First-principles data

formula, space group, case, theory, remark, result, measured
C₄H₉NO₄Se, "Pc, #7", under biaxial strain of +1.6% in the (001) plane, DD-r²SCANH, -, theoretical band-gap energy 7.28 eV, -
IrRu, "P-3m1, #164", -, r²SCAN, -, incompressibility 359 GPa, -
Nb₃Au₂, "I4/mmm, #139", -, SOGGA, -, mean atomic volume 17.0 Å³/atom, volume 17.34 Å³/atom (diffraction)
Cu₃AgNb₄O₁₂, "P1, #1", at 2.5 GPa, GGA-PBEsol, -, mean atomic volume 11.0 Å³/atom, -
Lu4NO3, Pm-3m, on the lattice of Sc4NO3, SevenNet-l3i5 (machine-learned potential), -, shear modulus (VRH average) 105.0 GPa; Young's modulus E in the Hill approximation 287.2 GPa; elastic stiffness c11 631.1 GPa; elastic stiffness c12 227.9 GPa; elastic stiffness c44 65.67 GPa; ν_VRH 0.368, -
LuScH₂Br₄, "P-6, #174", -, SevenNet-l3i5+D3(BJ) (machine-learned potential), -, mean atomic volume 19.8 Å³/atom, -
Zr₂NiGa, "P4/mmm, #123", -, RPA@r²SCAN, -, enthalpy of formation -0.44 eV/atom, -
TaNbInSi, "P-3m1, #164", -, MACE-MPA-0 (machine-learned potential), -, enthalpy of formation 0.02 eV/atom, -
CdPb₃S₂SeTe, "I4mm, #107", -, revTPSS, doubtful: it includes the strain energy of another functional's geometry, enthalpy of formation -0.46 eV/atom, -
Mn₅Ga₂C₃, "R-3m, #166", lattice parameters set to Ti₅Ga₂C₃ values, GGA-PBEsol, -, theoretical band-gap energy 0.00 eV, -
BaSrCa₂Bi₂O, "I4mm, #107", -, GGA-PBEsol, -, shear modulus (VRH average) 26.66 GPa; Young's modulus E in the Hill approximation 65.75 GPa; elastic stiffness c11 82.70 GPa; elastic stiffness c12 31.68 GPa; elastic stiffness c13 21.63 GPa, -
Ti₅W₄Al, "P4/mmm, #123", -, r²SCAN+D3(BJ)-ATM, -, D(E) averaged from about 0.2 eV below to about 0.2 eV above EF 1.165 states/eV per atom, -
Ba₂RuN₂, "I4/mmm, #139", -, GGA-PBEsol, -, mean atomic volume 21.8 Å³/atom, -
In2Al2NAs3, Pmm2, -, HSE, doubtful: it includes the strain energy of another functional's geometry, enthalpy of formation -0.42 eV/atom, -
Rh₂ZnPdBi₈, "Fmmm, #69", -, r²SCAN, -, D(E) averaged from about 0.4 eV below to about 0.4 eV above EF 0.371 states/eV per atom, -
ordered BaSi₀.₅Ge₀.₅Te₃, "P-1, #2", "P-1 ordering, 100% unlike pairs", SevenNet-l3i5 (machine-learned potential), -, shear modulus (VRH average) 5.61 GPa; Young's modulus E in the Hill approximation 15.02 GPa; highest Γ-point phonon frequency of the simulation cell 330.9 cm^-1; energy relative to the P1 ordering -7.737 meV atom⁻¹; ν_VRH 0.339; polycrystalline longitudinal sound velocity 2.189 km/s, -
Y3PtLi2, P-3m1, -, SevenNet-0 (machine-learned potential), -, shear modulus (VRH average) 14.03 GPa; Young's modulus E in the Hill approximation 38.64 GPa; elastic stiffness c11 72.28 GPa; elastic stiffness c12 50.74 GPa; elastic stiffness c13 39.70 GPa; elastic stiffness c33 67.63 GPa, -
PdAu₂Zn₅, "I4/mmm, #139", -, DFT-LDA, -, D(E) averaged from about 0.2 eV below to about 0.2 eV above EF 0.210 states/eV per atom, -
In₂BiTe, "P4/mmm, #123", -, GGA-PBEsol, -, mean atomic volume 29.5 Å³/atom, -
Ag₃NbSeTe₃, "Ima2, #46", "Cm ordering, 42% unlike pairs", DFT-LDA, doubtful: it includes the strain energy of another functional's geometry, energy relative to the R3m ordering 2.330 meV atom⁻¹, -
Au₂Ag₆P, "Immm, #71", -, PET-OMAD-S (machine-learned potential), -, wavenumber of the lowest-lying optical phonon at the Brillouin zone centre (negative if imaginary) -32.26 cm^-1, -
N, "C2/c, #15", at 4 GPa, PET-MAD-S 1.6+D3(BJ) (machine-learned potential), -, mean atomic volume 14.8 Å³/atom, -
Sc2AsSb, R-3m, -0.75% biaxial strain in the (10-10) plane, r²SCAN, -, D(E) averaged from about 0.2 eV below to about 0.2 eV above EF 0.150 states/eV per atom; Fermi-surface average of vF 6.741 10⁵ m/s; energy difference ΔE with respect to the unstrained lattice 1.359 meV atom⁻¹; mean biaxial stress (tension positive) -1.151 GPa, -
SO₂, "Aea2, #41", at 2 GPa, HSE06+D3, -, theoretical lowest direct bandgap 4.992 eV; directional harmonic mean hole mass ⟨1/mh*⟩⁻¹ 1.609 m₀, -
CuAl₂, "I4/mmm, #139", -, GGA-PBEsol, -, mean atomic volume 14.3 Å³/atom, CuAl2 (I4/mcm): volume 14.96 Å³/atom (diffraction)
Zr₂Ag₂In₃Sn, "Fmmm, #69", -, HSE, -, mean atomic volume 20.8 Å³/atom, -
PbZn4SSe4, I-4m2, -, GGA-PBEsol, -, electron band mass 0.46 m₀, -
Pu₂Rh₂In, "P4/mbm, #127", "ε_[100] = +0.8%, uniaxial", GGA-PBEsol, -, c 3.655 Å; theoretical density 13.30 g/cc; mean nearest-neighbour distance 2.781 Å; shortest Pu–X distance (X in the first shell) 2.758 Å; distance from Pu to its farthest first-shell neighbor 2.925 Å; mean strain normal to the load axis -0.321 %, -
Cd2Hg3S4Se, Imm2, on the lattice of Mg2Hg3S4Se, HSE, -, theoretical lowest direct bandgap 0.986 eV, -
Hf2Zr6ON, Fm-3m, +1% uniaxial strain along [110], r²SCAN, -, mean atomic volume 18.8 Å³/atom, -
Mn₃Fe₃Pt₂Ni₂, "P4mm, #99", -, HSE, doubtful: it relaxed to a cell whose proportions differ from the given one's by over 8%, enthalpy of formation -0.38 eV/atom, -
ordered GeSe₀.₅Te₀.₅, "Pmn2₁, #31", "+2.4% biaxial strain parallel to (010), zero out-of-plane strain", r²SCAN+rVV10, -, theoretical lowest direct bandgap 0.865 eV, -